Calculated properties

[DFT-PBEsol] LuCrO3 (Pnma), at 6 GPa (remark: not the ground state; without LO-TO splitting): highest phonon wavenumber at q = 0 (without LO–TO splitting) = 675 cm^-1
[PET-OMAD-S (machine-learned potential)] ZnAl2 (P-3m1, No. 164) (remark: without LO-TO splitting): highest phonon wavenumber at q = 0 (without LO–TO splitting) = 281 cm^-1
[MACE-MPA-0 (machine-learned potential)] Sc2AlN3 (P-3m1, No. 164), +1% [1-100] uniaxial strain (remark: without LO-TO splitting): highest phonon wavenumber at q = 0 (without LO–TO splitting) = 680 cm^-1
[PBE+D3(BJ)] ZrTe2 (P-3m1, No. 164), +2% (0001) biaxial strain (remark: without LO-TO splitting): highest phonon wavenumber at q = 0 (without LO–TO splitting) = 217 cm^-1
[DFT-r2SCAN] WC-type HfS (P-6m2) (remark: without LO-TO splitting): highest phonon wavenumber at q = 0 (without LO–TO splitting) = 318 cm^-1
[DFT-PBE] Ti2SiGe (Pmmm, No. 47), (100) biaxial strain, ε∥ = +2.4%, ε⊥ = 0 (remark: without LO-TO splitting): highest phonon wavenumber at q = 0 (without LO–TO splitting) = 333 cm^-1
[SevenNet-0+D3(BJ) (machine-learned potential)] Sc2InGaO6 (Cm, No. 8) (remark: without LO-TO splitting): highest phonon wavenumber at q = 0 (without LO–TO splitting) = 676 cm^-1
[revTPSS] α-Ge (remark: without LO-TO splitting): highest phonon wavenumber at q = 0 (without LO–TO splitting) = 300 cm^-1 [expt.: highest zone-centre phonon = 301 cm⁻¹ (Raman spectroscopy)]
[PET-OMat-S (machine-learned potential)] half-Heusler ZrPtGe (F-43m, No. 216), using the TiPtGe cell parameters (remark: without LO-TO splitting): highest phonon wavenumber at q = 0 (without LO–TO splitting) = 245 cm^-1
[DFT-PBEsol] GeSi3O8 (Cmmm, No. 65), +1.6% (001) biaxial strain (remark: without LO-TO splitting): highest phonon wavenumber at q = 0 (without LO–TO splitting) = 870 cm^-1
[PET-OMat-S (machine-learned potential)] RhCo7 (C2/m, No. 12) (remark: without LO-TO splitting): highest phonon wavenumber at q = 0 (without LO–TO splitting) = 256 cm^-1
[DFT-PBE] PdZnAl6 (Pmmm, No. 47) (remark: without LO-TO splitting): highest phonon wavenumber at q = 0 (without LO–TO splitting) = 324 cm^-1
[PBE+D3(BJ)] Al4Te2SeS (P3m1, No. 156), -1.6% (0001) biaxial strain (remark: without LO-TO splitting): highest phonon wavenumber at q = 0 (without LO–TO splitting) = 462 cm^-1
[DFT-PBEsol] CdCoO2 (P-4m2, No. 115) (remark: not the ground state; without LO-TO splitting): highest phonon wavenumber at q = 0 (without LO–TO splitting) = 451 cm^-1
[DFT-PBEsol] InAlPSb (Pmm2) (remark: without LO-TO splitting): highest phonon wavenumber at q = 0 (without LO–TO splitting) = 366 cm^-1
[SevenNet-0 (machine-learned potential)] Cd3F2Br4 (I4/mmm) (remark: without LO-TO splitting): highest phonon wavenumber at q = 0 (without LO–TO splitting) = 423 cm^-1